Q: What does MS2 give for AuScH₄ (space group No. 65)?
A: The theoretical E_g is 0.0 eV.

Q: What does GGA-PBEsol give for K₂TeCl₆ (space group No. 225) (at a pressure of 1 GPa)?
A: The average volume per atom is 27 Å3/atom.
When K2TeCl6 (Fm-3m) at ambient pressure is measured, the volume is 28.96 Å³/atom (diffraction).